Simulation summary

| Formula | Space group | Case | Functional | Remark | Result | experimental value |
|---|---|---|---|---|---|---|
| B1 KH | - | - | r²SCAN | - | V/N 22.6 Å^3/atom | volume 23.15 Å³/atom (diffraction) |
| AgCd2GaSe2S2 | Cm | - | r²SCAN+rVV10 | - | magnetization M 0.00 μ_B/atom | - |
| Be22CuBSe24 | P-42m | - | HSE | - | calculated electronic band gap 3.01 eV | - |
| Au3LuO6 | C2/m | - | r²SCAN | - | magnetization M 0.00 μ_B/atom | - |
| Ge2B2O7 | C2/m | - | DD-r²SCANH with spin-orbit coupling | - | calculated electronic band gap 6.07 eV | - |
| Fe2SrO4 | P21 | (10-1)-oriented surface | r²SCAN | may be polar | E_surf 1.20 J m⁻² | - |
| Cu2S | P63/mmc | (11-23) surface | r²SCAN+rVV10 | - | E_surf 0.31 J m⁻² | - |
| beta-Ga2Se3 | Cc | - | r²SCAN | - | r2SCAN-BTE phonon thermal conductivity at 300 K, maximised over all directions 6.43 W/m·K | - |